Calculated properties

PBEsol run on Be2YNbSi2 [No. 164], neutral antisite Be on the Si sublattice (Be_{Si}), 24-atom supercell, +2% in-plane biaxial strain, (0001)-oriented in the ordered crystal's frame finished: mean outward shift of the defect site's first shell of neighbours = -0.055 Å, largest shift of a host atom = 0.067 Å
revPBE+D3(BJ) run on ZnGa2S4 [R-3m], sheet, 1 layer finished: hole mass (harmonic mean over directions) = 0.600 m_e
r2SCAN run on Ga2BAl3N6 [No. 157] finished: formation energy = -1.20 eV/atom
HSE06@PBE run on antifluorite Rb2S [Fm-3m], (111) surface, 9.0 Å film finished: electron affinity = 1.03 eV
PBEsol run on Sn4GeS3Te2 [No. 160] finished: lattice constant a = 4.159 Å, lattice constant c = 51.18 Å, density = 5.841 g/cm³, mean distance to the nearest neighbour = 2.859 Å, shortest distance between two atoms = 2.797 Å
PBE run on CuAg3SO [No. 160] finished: electron effective mass = 0.49 m_e
r2SCAN run on zincblende gallium(III) arsenide(110) slab, d_slab = 16.3 Å (remark: doubtful: it includes the strain energy of another functional's geometry) finished: surface energy = 0.72 J/m2 [experiment: surface energy 0.86 J/m² (zinc-blende, (110) face)]
PBE run on SiGe(100) slab [No. 45], H-terminated 10.2 Å slab finished: ionization potential = 4.15 eV
PET-OMat-S (machine-learned potential) run on Mn2Au5(100) slab [No. 12], d_slab = 9.0 Å finished: surface energy = 1.12 J/m2
r2SCAN run on ScGaN2 [No. 12] (remark: doubtful: it includes the strain energy of another functional's geometry) finished: formation energy = -1.16 eV/atom
LDA run on boron phosphide (BP), isolated sheet finished: electron affinity = 4.60 eV
PBEsol run on ZrPtSi2 [No. 31] finished: formation energy = -0.80 eV/atom
PBE run on anatase-type ZrO2 [I41/amd], (110) surface, 4.2 Å film finished: computed smallest direct gap = 2.828 eV [experiment: bulk ZrO2 (monoclinic, P21/c): smallest direct gap 5.3 eV (electron energy loss spectroscopy)]
PBEsol+D3(BJ) run on β-gallium(II) selenide [No. 194], isolated sheet, 2L finished: electron affinity = 3.83 eV [experiment: GaSe (phase not stated): electron affinity 3.35 eV]
RPBE run on PbSi5C6 [No. 8] finished: computed widest gap near the Fermi level = 0.637 eV, computed gap between filled and empty levels = 0.637 eV
PBEsol run on TiNb2MoSi8 [No. 21], neutral vacant Nb site (Va_{Nb}), relative to the pure elements, supercell of 24 atoms finished: formation energy = 3.20 eV
r2SCAN run on sodium manganese dioxide (NaMnO2) [No. 13] finished: largest spin moment on one atom = 3.217 μB [experiment: NaMnO2 (C2/m): ordered moment 2.92 μB (for Mn)]
LDA run on zircon-type hafnium orthosilicate(110) slab, d_slab = 7.0 Å finished: surface energy = 1.79 J/m2
r2SCAN run on InSn [Pm-3m], Al substituting for In, 1 in 16 (remark: doubtful) finished: density of states within about 0.4 eV of the Fermi level = 0.444 states/eV per atom
HSE06 run on rocksalt lead(II) telluride(001) slab [No. 225], d_slab = 6.4 Å (remark: doubtful: the k-points may have missed a band edge, or a crossing of bands) finished: electron affinity = 3.03 eV [experiment: PbTe (Fm-3m): electron affinity 4.7 eV]
PBEsol run on rutile TiO2 [P42/mnm], (100) surface, 6.9 Å film finished: electron affinity = 5.65 eV [experiment: TiO2 (rutile, P42/mnm): electron affinity 4 eV (single crystal, vacuum-reduced n-type, derived using Au work function 4.9 eV, Au Schottky barrier height)]
LAK run on Li3Cl2I [No. 139] finished: hole mass (harmonic mean over directions) = 0.665 m_e
PBE+D3(BJ) run on Cr2MoS6 [No. 12] finished: magnetic moment = 0.26 μB/atom
PBEsol run on orthorhombic tridymite (silicon dioxide) [No. 20], (110) facet, d_slab = 4.4 Å finished: surface energy = 0.54 J/m2 [experiment: SiO2 (amorphous): mean surface energy 0.26 J/m² (296 K, total surface energy, anhydrous, heat of solution)]